Computed values

tetragonal GaMoF4 (#109) by r2SCAN+U -> volume 16.2 Å³ per atom
Cs2LiCr3F10 (C2/m) by r2SCAN+U -> volume 15.6 Å³ per atom
TlF (Fm-3m) by r2SCAN meta-GGA -> volume 21.6 Å³ per atom [lab value: TlF (Pma2): volume = 21.63 Å³/atom (diffraction)]
NaCoAlH5 (P4/nmm) by r2SCAN meta-GGA -> volume 8.0 Å³ per atom
tetragonal Na4NpO5 (#87) by DFT (PBE) -> volume 13.6 Å³ per atom [lab value: volume = 13.10 Å³/atom (298 K, diffraction)]
orthorhombic LiCaLaP2 (#36) by r2SCAN meta-GGA -> volume 23.5 Å³ per atom
monoclinic Ag2Cd(CN)4 (#10) by r2SCAN meta-GGA -> volume 18.1 Å³ per atom
monoclinic Ca2Pt9B5 (#8) by r2SCAN meta-GGA -> volume 15.3 Å³ per atom
tetragonal MgHf2Pd2 (#127) by DFT (PBE) -> volume 19.3 Å³ per atom
rhombohedral Li2BaSi (#166) by r2SCANh -> volume 24.4 Å³ per atom [lab value: Li2BaSi (Pmmn): volume = 25.00 Å³/atom (diffraction)]
cubic Zr (#223) by DFT (PBE) -> volume 22.9 Å³ per atom [lab value: Zr (Im-3m): volume = 23.72 Å³/atom (diffraction)]
monoclinic Li3TlO3 (#14) by HSEsol -> volume 10.0 Å³ per atom
cubic K4HfS4 (#215) by HSEsol -> volume 31.8 Å³ per atom
monoclinic GdBiSc2O6 (#11) by r2SCAN meta-GGA -> volume 12.8 Å³ per atom
Pb3(AsO4)2 (C2) by DFT (PBE) -> volume 16.6 Å³ per atom [lab value: Pb3(AsO4)2 (P21/c): volume = 15.04 Å³/atom (diffraction)]
Al2CrMoO6 (R3) by r2SCAN+U -> volume 9.6 Å³ per atom
rhombohedral Er2NiSb2 (#160) by r2SCAN meta-GGA -> volume 24.1 Å³ per atom
rhombohedral BaLu2Ge2O8 (#148) by r2SCAN meta-GGA -> volume 12.8 Å³ per atom
orthorhombic CsAu2F7 (#64) by r2SCAN meta-GGA -> volume 17.7 Å³ per atom
gamma-Co2SiO4 by r2SCAN+U -> volume 9.7 Å³ per atom [lab value: Co2SiO4 (Pnma): volume = 10.51 Å³/atom (2 K, diffraction)]
orthorhombic Cr2VO3Cl3 (#59) by DFT (PBE) -> volume 18.4 Å³ per atom
MnPtAs (F-43m) by r2SCAN meta-GGA -> volume 17.9 Å³ per atom
SrHgSn (P3m1) by r2SCAN meta-GGA -> volume 30.8 Å³ per atom
trigonal Li3Cr5NbF18 (#150) by r2SCAN+U -> volume 11.7 Å³ per atom
tetragonal CuFeCl4 (#112) by r2SCAN+rVV10 -> volume 23.3 Å³ per atom
B1 BaO by r2SCAN meta-GGA -> volume 21.3 Å³ per atom
OsSbP (P21/c) by r2SCAN+rVV10 -> volume 17.9 Å³ per atom
rhombohedral KNi3BiS2 (#166) by r2SCAN meta-GGA -> volume 19.4 Å³ per atom
orthorhombic Ba4Mn3O9 (#44) by r2SCAN+U -> volume 14.9 Å³ per atom
monoclinic Mn5Se4Br2 (#5) by r2SCAN+rVV10 -> volume 25.2 Å³ per atom
tetragonal BaCuTeF (#129) by r2SCANh -> volume 23.0 Å³ per atom
orthorhombic FeCoP (#62) by r2SCAN meta-GGA -> volume 10.8 Å³ per atom